When Y3Au3Sb4 (I-43d) (+2.4% biaxial strain in the (001) plane) is calculated with PET-MAD-S 1.6 (machine-learned potential), the energy relative to the unstrained structure is 10.88 meV atom⁻¹ and the mean in-plane stress (negative in compression) is 2.918 GPa.
We ran PBEsol on Ruddlesden-Popper Sr₂ZrO₄ (uniaxially strained by -2.4% along [001]) and found that its lattice parameter a is 4.127 angstrom, its unit-cell edge length c is 12.33 angstrom, its theoretical density is 5.225 g/cm3, its mean nearest-neighbour distance is 2.136 angstrom, its shortest bond length from Sr to its first coordination sphere is 2.313 angstrom and its maximum distance from Sr to its first-shell neighbors is 2.313 angstrom.
We ran r2SCAN on ordered Mg₀.₅Zn₀.₅Se (R3̄m) (uniaxially strained by +2% along [0001]) and found that its lowest zone-center optical phonon frequency (negative if imaginary) is 56.74 1/cm.
We ran PBEsol on Ba₂NbPbO₆ (P4/mmm) (constrained to the Sr₂NbPbO₆ lattice) and found that its mean nearest-neighbour distance is 2.205 angstrom and its ⟨d⟩ from the Ba site to its 12 NNs is 2.959 angstrom.
We ran PBE+D3(BJ) on Zr₂TiSnTe₈ (P2/m) (uniaxially strained by +3% along [100]) and found that its N(E) within ~0.4 eV of EF is 0.426 states/eV per atom, its energy relative to the unstrained structure is 2.654 meV atom⁻¹ and its uniaxial tensile stress (negative in compression) is 1.156 GPa.
When ScSbSe₂Te (R3m) is calculated with PBE0, the calculated minimum vertical band gap is 1.263 eV.
We ran PBE+D3(BJ) on W₃TaSe₅Te₃ (Pm) and found that its ΔHf is -0.42 eV per atom.
When BaCaRu₂O₆ (P4/mmm) (pressurized to 10 GPa) is calculated with PBEsol, the N(E) within ~0.2 eV of EF is 0.524 states/eV per atom, the spin polarisation of the electronic states near the Fermi level is 8.83 % and the largest single-site spin moment (m_max) is 1.081 μ_B.
We ran PBEsol on ordered Ga₀.₇₅Al₀.₂₅N (P3m1) (biaxial ε∥ = +2%, (0001) plane) and found that its mean atomic volume is 11.5 Å3/atom.
We ran HSE06@PBE on a sheet of InSe and found that its calculated VBM–CBM gap is 2.27 eV.
We ran LDA on ordered Hf₀.₂₅Zr₀.₇₅C (C2/m) (remark: doubtful: it includes the strain energy of another functional's geometry) and found that its ΔHf is -0.98 eV per atom.
We ran PBE on NbMoCo₆ (P6̄m2) (uniaxial strain ∥ [112̄0]: -3.6%, transverse dimensions constant) and found that its mean nearest-neighbour distance is 2.424 angstrom, its shortest bond length from Nb to its first coordination sphere is 2.474 angstrom and its maximum distance from Nb to its first-shell neighbors is 2.568 angstrom.
When Cu₂PtNi (Cmmm) is calculated with r2SCAN (remark: doubtful), the N(E) within ~0.2 eV of EF is 0.724 states/eV per atom and the spin polarisation of the electronic states near the Fermi level is -52.00 %.
When Mn₂SbBi (P6̄m2) is calculated with PBEsol, the magnetization M is 1.69 μB/atom.
When Zr₃Co₈Al (R3m) (uniaxially strained by -1.2% along [0001]) is calculated with CHGNet 0.3.0 (machine-learned potential), the mean atomic volume is 13.3 Å3/atom.
When ordered VSe₀.₅S₀.₅ (Pmmn) (biaxial ε∥ = -0.8%, (010) plane) is calculated with PET-OMAD-S (machine-learned potential), the mean atomic volume is 13.9 Å3/atom.
When NbTi₂Si₂Ge (P2/m) (biaxial ε∥ = +1.5%, (001) plane) is calculated with PBEsol, the mean atomic volume is 15.4 Å3/atom.
We ran PBEsol on LaRu₃Si₂ (P6/mmm) (starting from the P6/mmm structure) and found that its mean atomic volume is 16.4 Å3/atom. In experiments on LaRu3Si2 (P63/m), the volume is 16.55 Å³/atom (diffraction).
When GeSSe (P3m1) is calculated with MACE-MPA-0+D3(BJ) (machine-learned potential) (remark: without LO-TO splitting), the highest Γ-point phonon frequency is 323 1/cm.
When PbSn (Pm-3m) is calculated with r2SCAN+rVV10 (remark: doubtful), the ⟨vF⟩ is 12.33 10⁵ m/s and the ΔE (vs. P4/mmm phase) is -19.79 meV atom⁻¹.
When ordered Ga₀.₅Al₀.₅As (P3m1) ((0001)-plane biaxial strain: +2%, cell clamped out of plane) is calculated with mBJ, the calculated minimum vertical band gap is 1.317 eV.
We ran MACE-MPA-0 (machine-learned potential) on InAl₃AsBi₃ (Cm) and found that its mean atomic volume is 31.8 Å3/atom.
We ran MACE-MPA-0 (machine-learned potential) on MnFeCo6 (P4/mmm) and found that its compression modulus is 144 GPa.
We ran MACE-MPA-0 (machine-learned potential) on ReSTe (R3m) (remark: doubtful: it includes the strain energy of another functional's geometry) and found that its ΔHf is 0.02 eV per atom.